Calculated properties

ZnN6 [C2], neutral N vacancy (site 8 of 8), 42-atom cell; HISS; computed largest eigenvalue gap in the neighborhood of the Fermi level 3.291 eV; computed gap between the highest occupied and lowest unoccupied levels 3.291 eV; cell spin magnetic moment 1 μB; largest local magnetic moment (spin contribution) 0.220 μB
ZrVO4F [C2/m], neutral Zr-on-vanadium antisite defect (Zr_{V}), supercell of 28 atoms; DFT-LDA; computed largest eigenvalue gap in the neighborhood of the Fermi level 2.167 eV; computed gap between the highest occupied and lowest unoccupied levels 0.629 eV
half-Heusler HfRhAs, Sc-for-Hf substitution (Sc_{Hf}), site fraction 1/8; r²SCAN; computed largest eigenvalue gap in the neighborhood of the Fermi level 0.724 eV; computed gap between the highest occupied and lowest unoccupied levels 0.000 eV
Cs4Cu2SbBi [Amm2], Zn-for-Cu substitution (Zn_{Cu}), with 12.5% zinc; B1WC; computed largest eigenvalue gap in the neighborhood of the Fermi level 0.756 eV; computed gap between the highest occupied and lowest unoccupied levels 0.569 eV; cell spin magnetic moment 1 μB; largest local magnetic moment (spin contribution) 0.078 μB
MoO2 (molybdenum dioxide) [R3m], P-for-O substitution (P_{O}) (site 1 of 2), site fraction 1/24; HSE06+D3(BJ); computed largest eigenvalue gap in the neighborhood of the Fermi level 0.784 eV; computed gap between the highest occupied and lowest unoccupied levels 0.000 eV
ScCu4In3O8 [P2/m], neutral Sc-on-Cu antisite (site 2 of 2), 32-atom cell; HSE; computed largest eigenvalue gap in the neighborhood of the Fermi level 1.666 eV; computed gap between the highest occupied and lowest unoccupied levels 0.462 eV
ordered Mg0.5Zn0.5O [P2/m]; CAM-B3LYP; computed largest eigenvalue gap in the neighborhood of the Fermi level 7.200 eV; computed gap between the highest occupied and lowest unoccupied levels 7.200 eV; vs lab value: Mg0.5Zn0.5O (alloy, P63mc): band gap 4.5 eV (film)
WMo3S4Te4 [Pmm2]; HSE; computed largest eigenvalue gap in the neighborhood of the Fermi level 1.121 eV; computed gap between the highest occupied and lowest unoccupied levels 1.121 eV
Y2LuAlO6 [R-3], neutral interstitial H atom (H_{i}), supercell of 30 atoms; HSE; computed largest eigenvalue gap in the neighborhood of the Fermi level 4.774 eV; computed gap between the highest occupied and lowest unoccupied levels 0.957 eV; cell spin magnetic moment 1 μB; largest local magnetic moment (spin contribution) 0.148 μB
In5AlP5As [Pm], Ga-for-In substitution (Ga_{In}) (site 1 of 5), site fraction 1/20; HSE; computed largest eigenvalue gap in the neighborhood of the Fermi level 1.454 eV; computed gap between the highest occupied and lowest unoccupied levels 1.454 eV
LiCaUF8 [I-4]; MN15 (remark: doubtful); computed largest eigenvalue gap in the neighborhood of the Fermi level 6.247 eV
CsC2N5 [C2/c], Ge substituting for C (3-fold site), 25% Ge; GGA-PBEsol; computed largest eigenvalue gap in the neighborhood of the Fermi level 2.514 eV; computed gap between the highest occupied and lowest unoccupied levels 2.514 eV
Ga2SeS [R-3m]; GW (G0W0@r2SCAN); computed largest eigenvalue gap in the neighborhood of the Fermi level 2.298 eV; computed gap between the highest occupied and lowest unoccupied levels 2.298 eV
wurtzite zinc(II) oxide [P63mc], Hf-for-Zn substitution (Hf_{Zn}), site fraction 1/18; HSE; computed largest eigenvalue gap in the neighborhood of the Fermi level 2.126 eV; computed gap between the highest occupied and lowest unoccupied levels 0.000 eV; vs lab value: undoped ZnO (P63mc): band gap 3.3 eV (298 K)
SnC2O4 (stannous oxalate) [C2/c], Si-for-C substitution (Si_{C}), site fraction 1/12; HSE; computed largest eigenvalue gap in the neighborhood of the Fermi level 3.143 eV; computed gap between the highest occupied and lowest unoccupied levels 3.143 eV
InGa2Al4P7 [Imm2], neutral Ga-on-P antisite defect (Ga_{P}) (site 2 of 7), supercell of 28 atoms; HSE (remark: doubtful: a hybrid seldom loses a moment, so this one has probably kept a false state from its start); computed largest eigenvalue gap in the neighborhood of the Fermi level 0.913 eV; computed gap between the highest occupied and lowest unoccupied levels 0.000 eV; cell spin magnetic moment 0.000 μB; largest local magnetic moment (spin contribution) 0.000 μB
stannite Cu2CdSnTe4, Ge-for-Cd substitution (Ge_{Cd}), site fraction 1/4; DFT-LDA; computed largest eigenvalue gap in the neighborhood of the Fermi level 0.214 eV; computed gap between the highest occupied and lowest unoccupied levels 0.000 eV
SrO2 [Cmcm], Ba substituting for Sr, 12.5% Ba; HSE; computed largest eigenvalue gap in the neighborhood of the Fermi level 4.399 eV; computed gap between the highest occupied and lowest unoccupied levels 4.399 eV
Sc2InAl3N6 [Pmm2], Zn-for-Al substitution (Zn_{Al}) (site 3 of 3), site fraction 1/12; HSE12s; computed largest eigenvalue gap in the neighborhood of the Fermi level 1.689 eV; computed gap between the highest occupied and lowest unoccupied levels 0.368 eV; cell spin magnetic moment 1 μB; largest local magnetic moment (spin contribution) 0.212 μB
Pb2Sn2HgS5 [Cm], Br-for-S substitution (Br_{S}) (site 5 of 5), site fraction 1/15; optPBE-vdW; computed largest eigenvalue gap in the neighborhood of the Fermi level 0.733 eV; computed gap between the highest occupied and lowest unoccupied levels 0.000 eV
B4 magnesium selenide, S-for-Se substitution (S_{Se}), with 4.17% sulfur; sX-LDA; computed largest eigenvalue gap in the neighborhood of the Fermi level 3.139 eV; computed gap between the highest occupied and lowest unoccupied levels 3.139 eV; vs lab value: undoped MgSe (zinc blende, F-43m): band gap 4.05 eV (300 K)
Sr2ZrMnO6 [Fm-3m], N-for-O substitution (N_{O}), site fraction 1/24; r²SCAN (remark: not the ground state); computed largest eigenvalue gap in the neighborhood of the Fermi level 1.230 eV; computed gap between the highest occupied and lowest unoccupied levels 0.000 eV
Cd6S4SeTe [P1], Al-for-Cd substitution (Al_{Cd}) (next to 2 S, 1 Se and 1 Te), site fraction 1/12; HSE; computed largest eigenvalue gap in the neighborhood of the Fermi level 1.066 eV; computed gap between the highest occupied and lowest unoccupied levels 0.000 eV
As2Se3 (arsenic(III) selenide) [C2/m]; RS-DDH; computed largest eigenvalue gap in the neighborhood of the Fermi level 0.832 eV; computed gap between the highest occupied and lowest unoccupied levels 0.832 eV; vs lab value: As2Se3 (amorphous): optical gap 1.76 eV (300 K, liquid quenched)
RbCrSe2 [R3m]; DFT-LDA; computed largest eigenvalue gap in the neighborhood of the Fermi level 0.737 eV; computed gap between the highest occupied and lowest unoccupied levels 0.737 eV
MgH4O2I2 [C2/m], Te substituting for I, 1 in 6; DD-r2SCANH (remark: doubtful); computed largest eigenvalue gap in the neighborhood of the Fermi level 2.971 eV
Mg3Cd2ZnS6 [P3m1], Ga-for-Zn substitution (Ga_{Zn}), site fraction 1/4; GGA-PBEsol (remark: doubtful: the moment doesn't fit the electron count, so bands are partly filled on this k-mesh); computed largest eigenvalue gap in the neighborhood of the Fermi level 1.155 eV; computed gap between the highest occupied and lowest unoccupied levels 0.000 eV
Y3Sc2InN6 [P4mm], neutral Sc-on-Y antisite defect (Sc_{Y}) (site 1 of 3), supercell of 48 atoms; RS-DDH; computed largest eigenvalue gap in the neighborhood of the Fermi level 1.078 eV; computed gap between the highest occupied and lowest unoccupied levels 1.078 eV
CuZn2AlTe4 [I-42m], Sn-for-Al substitution (Sn_{Al}), site fraction 1/5; B3LYP (remark: doubtful); computed largest eigenvalue gap in the neighborhood of the Fermi level 0.802 eV
Ba2RuInO6 [Fm-3m]; PBE0 (remark: not the ground state); computed largest eigenvalue gap in the neighborhood of the Fermi level 3.153 eV; computed gap between the highest occupied and lowest unoccupied levels 3.153 eV; largest local magnetic moment (spin contribution) 2.124 μB
V3GaO8 [Cm], Ti-for-vanadium substitution (Ti_{V}) (site 1 of 3), with 16.7% titanium; PBE0 (remark: doubtful: the cells may differ in a second way, such as a distortion that only some of them made, so their differences needn't come from the stated change); computed largest eigenvalue gap in the neighborhood of the Fermi level 2.849 eV; computed gap between the highest occupied and lowest unoccupied levels 2.849 eV
ordered Sn0.8Ge0.2Se2 [P-3m1], Pb-for-Sn substitution (Pb_{Sn}) (site 2 of 2), site fraction 1/12; B3LYP+SOC; computed largest eigenvalue gap in the neighborhood of the Fermi level 0.986 eV; computed gap between the highest occupied and lowest unoccupied levels 0.986 eV